Calculated properties

With rVV10, we obtain for C18H12N6NiS4 in P-1, #2 (at 1 GPa) a calculated smallest direct gap of 0.974 eV. With EAM (force field), we obtain for Ag6Pd in R-3m, #166 a V/N of 17 Å3/atom. With PET-OMat-S (machine-learned potential), we obtain for Ru6NbSi5 in Cmmm, #65 a V/N of 13 Å3/atom. Calculations on TlIBr6 in R-3m, #166 with mBEEF (remark: doubtful) yield a directionally averaged hole effective mass (harmonic mean) of 1.965 m0. With r²SCAN, we obtain for NiCo5Fe2 in I4/mmm, #139 a net spin moment of 1.9 μB/atom. With LDA, we obtain for Ti3Pt in Pm-3n a DOS near EF (about ±0.2 eV) of 1.293 states/eV per atom. With HSE06+D3, we obtain for C6H4S4 in P2_1/c, #14 a calculated band-gap energy of 2.3 eV. Calculations on GaAl4AsSb4 in Imm2 with PBEsol+D3(BJ) (remark: doubtful: it includes the strain energy of another functional's geometry) yield a formation energy per atom of -0.1 eV per atom. With LDA, we obtain for In2IrBa in Cmcm, #63 (at 1 GPa) a V/N of 24 Å3/atom. In the lab, In2IrBa (Cmcm) at ambient pressure shows a volume of 25.71 Å³/atom (diffraction). Calculations on CoMn4Ta5 in P4/mmm, #123 with GGA-PBEsol yield a C33 of 422.0 GPa, a C44 of 82.05 GPa, a Poisson's ratio (Hill) of 0.322, an isotropic aggregate VP of 5.226 km/s, a transverse elastic wave velocity in the polycrystal of 2.681 km/s and an elastic-constant Debye temperature TD of 371.9 K. Calculations on Co3N in P6_322, #182 (-1% biaxial strain in the (11-20) plane) with SevenNet-l3i5 (machine-learned potential) yield a V/N of 10 Å3/atom. Calculations on CuW6Ta in P4/mmm, #123 with EAM (force field) (remark: without LO-TO splitting) yield a highest phonon wavenumber at q = 0 (without LO–TO splitting) of 229 1/cm. With r²SCAN, we obtain for Al2Co in Fddd, #70 a DOS near EF (about ±0.4 eV) of 0.611 states/eV per atom. With HSE06+D3, we obtain for Al2MgGeO6 in P-3m1, #164 (-1.6% biaxial strain in the (0001) plane) a V/N of 10 Å3/atom. Calculations on Ni2Ir3La in P6/mmm, #191 with N12-SX yield a DOS near EF (about ±0.2 eV) of 0.492 states/eV per atom. Calculations on HfW2S8 in P-3m1 with r2SCAN+D3(BJ) yield a D_calc of 4.791 g/cm^3, a nearest-neighbor distance averaged over all atoms of 2.202 Å, a unit-cell parameter a of 7.179 Å, a length of lattice vector c of 6.232 Å and a mean radius of the first coordination shell around the sulfur site of 2.186 Å. With r²SCAN, we obtain for In3N2As in I-4m2 a lowest zone-center optical phonon frequency (negative if imaginary) of 63.18 1/cm. With rVV10, we obtain for C6H8FNO2 in P41 a V/N of 8 Å3/atom. In experiments on C6H8FNO2 (P41), the volume is 8.45 Å³/atom (150 K, diffraction). Calculations on PtS in P42/m (+1% biaxial strain in the (100) plane) with CAM-B3LYP yield a calculated smallest direct gap of 4.149 eV. Experiment gives unstrained PtS (P42/mmc) an optical gap of 0.8 eV (298 K). Calculations on Zr2CoZn in P4/mmm with r²SCAN (remark: not the ground state; doubtful) yield a V/N of 17 Å3/atom. Calculations on BiIn2AgNi3 in Cm, #8 with MACE-MPA-0 (machine-learned potential) yield a formation energy per atom of 0.0 eV per atom. With SevenNet-l3i5 (machine-learned potential), we obtain for Mn6SiGeC2 in I-42m, #121 (+3% biaxial strain in the (001) plane) an E_strained − E_unstrained of 25.13 meV atom⁻¹ and an average in-plane normal stress (+ tensile, − compressive) of 11.49 GPa. With GW (G0W0@r2SCAN), we obtain for HfSeTe in I2_12_12_1, #24 a photon energy at which the absorption coefficient reaches 10 μm⁻¹ of 3.046 eV, a reflectivity R(λ = 589 nm) of 19.54 %, a real refractive index (589 nm) of 2.585, an extinction coefficient at 589 nm of 0.000, a real refractive index (193 nm) of 2.079 and an extinction coefficient at 193 nm of 1.468. With optB86b-vdW, we obtain for Mg2SiGeP2As2 in C2 (C2 order with 50% unlike pairs) (remark: doubtful: it includes the strain energy of another functional's geometry) a ΔE relative to the C2 ordered structure (67% unlike pairs) of 0.988 meV atom⁻¹. Calculations on Al2Au2Y in I4/mmm, #139 with GGA-PBEsol yield a V/N of 19 Å3/atom. Calculations on AlNi7 in P2/m with r²SCAN yield a DOS near EF (about ±0.2 eV) of 1.006 states/eV per atom, a spin polarisation near the Fermi level of -66.00 % and a maximum local spin moment of 0.773 μB. Calculations on CsCl-type CsBr (-0.8% biaxial strain in the (110) plane) with LDA yield an electron band mass of 0.49 m0. Calculations on GaInMn2La6S14 in P3, #143 (no spin) with HSE06 yield a calculated band-gap energy of 1.7 eV. With HISS, we obtain for Ga3Cu2NiZrSc2 in Amm2, #38 a DOS near EF (about ±0.4 eV) of 0.334 states/eV per atom. Calculations on ZnPd2Y in Pmma, #51 with OFR2 yield a DOS near EF (about ±0.2 eV) of 0.463 states/eV per atom. Calculations on Sn8IrNi in C222, #21 with SevenNet-0 (machine-learned potential) yield a GH of 12.13 GPa, a VRH Young's modulus of 34.12 GPa, a Poisson's ratio (Hill) of 0.406, an isotropic aggregate VP of 3.017 km/s, a transverse elastic wave velocity in the polycrystal of 1.199 km/s and an elastic-constant Debye temperature TD of 140.9 K. Calculations on Hf3LiO6 in Cm, #8 with GGA-PBEsol yield a formation energy per atom of -3.2 eV per atom.